Computed values

With PET-MAD-S 1.6 (machine-learned potential), we obtain for AgCuSn in R3m (remark: without LO-TO splitting) a highest zone-center phonon frequency of 187 cm-1.

Calculations on zinc-blende AlP in F-43m (+2% biaxial strain in the (001) plane) with PBEsol (remark: without LO-TO splitting) yield a highest zone-center phonon frequency of 425 cm-1. Measurements on unstrained AlP (F-43m) find a zone-centre TO phonon of 54.3 meV.

Calculations on AlSb in F-43m with PBEsol (remark: without LO-TO splitting) yield a highest zone-center phonon frequency of 312 cm-1. Experiment gives it a highest zone-centre phonon of 319 cm⁻¹ (infrared reststrahlen reflectivity).

With MEAM (force field), we obtain for MoSi2-type Ti2Pd in I4/mmm (remark: doubtful: it relaxed to a cell whose proportions differ from the given one's by over 8%; without LO-TO splitting) a highest zone-center phonon frequency of 264 cm-1.

Calculations on B2 CoGa with RPBE (remark: without LO-TO splitting) yield a highest zone-center phonon frequency of 220 cm-1.

Calculations on Ni3Y2S2 in R-3m with MACE-MPA-0 (machine-learned potential) (remark: without LO-TO splitting) yield a highest zone-center phonon frequency of 279 cm-1.

Calculations on AuGa in P213 with PBEsol (remark: without LO-TO splitting) yield a highest zone-center phonon frequency of 165 cm-1.

Calculations on B32 LiGa with PET-OMAD-S (machine-learned potential) (remark: without LO-TO splitting) yield a highest zone-center phonon frequency of 355 cm-1.

With rev-vdW-DF2, we obtain for 2H-MoSSe (remark: without LO-TO splitting) a highest zone-center phonon frequency of 430 cm-1. In experiments on MoSSe (P3m1), the highest zone-centre phonon is 442 cm⁻¹ (film, 1 layer, 10 K, Raman).

Calculations on AlB2-type scandium diboride in P6/mmm with PBEsol (remark: without LO-TO splitting) yield a highest zone-center phonon frequency of 768 cm-1.

Calculations on BaAgBi in P63/mmc with PET-OMAD-S (machine-learned potential) (remark: without LO-TO splitting) yield a highest zone-center phonon frequency of 129 cm-1.

Calculations on kotulskite (PdTe) in P63/mmc (at 1 GPa) with PBE (remark: without LO-TO splitting) yield a highest zone-center phonon frequency of 172 cm-1.

With PBEsol, we obtain for LiCdP in F-43m (lattice fixed to that of LiZnP) (remark: without LO-TO splitting) a highest zone-center phonon frequency of 408 cm-1.

Calculations on hexagonal tungsten monocarbide in P-6m2 (+2.25% (10-10) biaxial strain) with CHGNet 0.3.0 (machine-learned potential) (remark: without LO-TO splitting) yield a highest zone-center phonon frequency of 359 cm-1.

With PBEsol, we obtain for antiperovskite Ca3PbO in Pm-3m (remark: without LO-TO splitting) a highest zone-center phonon frequency of 287 cm-1.

Calculations on InAuCuSn in P3m1 with PET-MAD-S 1.6 (machine-learned potential) (remark: without LO-TO splitting) yield a highest zone-center phonon frequency of 200 cm-1.

With PBEsol, we obtain for CaMg2Bi2 in P-3m1 (remark: without LO-TO splitting) a highest zone-center phonon frequency of 233 cm-1.

With LDA, we obtain for CdPbSe2 in P-4m2 (remark: without LO-TO splitting) a highest zone-center phonon frequency of 170 cm-1.

With PBEsol, we obtain for zuktamrurite (iron diphosphide) (remark: without LO-TO splitting) a highest zone-center phonon frequency of 493 cm-1.

Calculations on D022 tantalum trialuminide (-3.6% (110) biaxial strain) with r2SCAN (remark: without LO-TO splitting) yield a highest zone-center phonon frequency of 437 cm-1.

Calculations on ordered Hg0.5Zn0.5S0.5Te0.5 in R3m with PET-OMat-S (machine-learned potential) (remark: without LO-TO splitting) yield a highest zone-center phonon frequency of 275 cm-1.

Calculations on ordered GaP0.5As0.5 in R-3m with PBEsol (remark: without LO-TO splitting) yield a highest zone-center phonon frequency of 210 cm-1.

Calculations on Pb2SnS2Se in I4/mmm (+0.75% (001) biaxial strain) with PBEsol (remark: without LO-TO splitting) yield a highest zone-center phonon frequency of 172 cm-1.

With PET-OMAD-S (machine-learned potential), we obtain for anti-CdCl2-type cesium monoxide (under 4.5 GPa pressure) (remark: without LO-TO splitting) a highest zone-center phonon frequency of 306 cm-1.

Calculations on TiMo3 in Cmmm with PET-OMat-S (machine-learned potential) (remark: without LO-TO splitting) yield a highest zone-center phonon frequency of 245 cm-1.

With MACE-MPA-0 (machine-learned potential), we obtain for WNb3 in P4/mmm (remark: without LO-TO splitting) a highest zone-center phonon frequency of 226 cm-1.

Calculations on scheelite strontium tungsten oxide in I41/a with PET-OMAD-S (machine-learned potential) (remark: without LO-TO splitting) yield a highest zone-center phonon frequency of 906 cm-1. Experiment gives it a highest zone-centre phonon of 921 cm⁻¹ (room-temperature Raman scattering).

With PET-OMAD-S (machine-learned potential), we obtain for TiAu2Al in Fm-3m (remark: without LO-TO splitting) a highest zone-center phonon frequency of 227 cm-1.

With PET-OMAD-S (machine-learned potential), we obtain for Nb2CAs MAX phase (remark: without LO-TO splitting) a highest zone-center phonon frequency of 603 cm-1.

Calculations on delta-hafnium mononitride with PBEsol (remark: without LO-TO splitting) yield a highest zone-center phonon frequency of 510 cm-1.

With PET-MAD-S 1.6 (machine-learned potential), we obtain for AlB2-type yttrium diboride (+0.75% (10-10) biaxial strain) (remark: without LO-TO splitting) a highest zone-center phonon frequency of 592 cm-1.

Calculations on delafossite LaCuO2 in R-3m with PET-OMAD-S (machine-learned potential) (remark: without LO-TO splitting) yield a highest zone-center phonon frequency of 626 cm-1. Experiment gives LaCuO2 (R-3m) a highest zone-centre phonon of 652 cm⁻¹ (3-layer polytype, powder, Raman).